orthorhombic ordered Mg0.5Cd0.5SnO3 (space group #31) by DFT-PBEsol → CBM effective mass 0.21 m₀
rock-salt zirconium(IV) carbide (space group #225) by DFT-PBEsol → atomic volume 12.7 Å³ per atom [observed: volume = 12.98 Å³/atom (298 K, diffraction)]
Hf4Se3S5 (space group P3m1) by DFT-HSE06 → computed smallest direct gap 1.500 eV
trigonal ordered Si0.5Ge0.25Sn0.25 (space group #156), at 4 GPa by HSEsol → computed electronic band gap 0.43 eV
La2ScGaO6 (space group P4/mmm) by DFT-r2SCAN → computed smallest direct gap 3.377 eV
trigonal ordered ZnS0.5Se0.5 (space group #156), +3% equibiaxial strain in (0001) by DFT-PBEsol → lowest optical phonon frequency at Γ (imaginary shown as negative) 63.07 cm-1, one-third of the trace of the high-frequency dielectric tensor 6.678
trigonal GeCd3Zn2O6 (space group #156) by MACE-MPA-0 (machine-learned potential) → lowest optical phonon frequency at Γ (imaginary shown as negative) -29.62 cm-1
h-zirconium ruthenium phosphide (space group #189) by DFT-PBEsol → enthalpy of formation -1.21 eV atom⁻¹
rhombohedral ordered Ga1.5Al0.5O3 (space group #146), +3% equibiaxial strain in (0001), other strain components zero by DFT (LDA) → hole conductivity effective mass (directional harmonic mean) 1.702 m₀
hexagonal Cs3AuTe (space group #194), at 2 GPa by PET-OMat-S (machine-learned potential) → atomic volume 52.0 Å³ per atom
corundum-type diindium trioxide by DFT-PBEsol → lowest optical phonon frequency at Γ (imaginary shown as negative) 121.7 cm-1
HfZr3N4 (space group C2/m) by DFT-r2SCAN → density of electronic states g(E) within roughly 0.2 eV on either side of the Fermi level 0.302 states/eV per atom
TiV3O8 (space group C2/m), +1.5% shear strain between [100] and [010] by DFT (LDA) → net magnetic moment μ 0.23 Bohr magnetons per atom
tetragonal BaMnSb2 (space group #139), at 1 GPa by SevenNet-0 (machine-learned potential) → atomic volume 30.2 Å³ per atom [observed: BaMnSb2 (I4/mmm) at ambient pressure: volume = 31.22 Å³/atom (diffraction)]
TiSnNbTe6 (space group Cm) by PBE+D3(BJ) → enthalpy of formation -0.40 eV atom⁻¹
orthorhombic CoFe (space group #65) by DFT (LDA) → computed electronic band gap 0.00 eV [observed: CoFe (phase not stated): band gap = 0 eV (metallic, no gap)]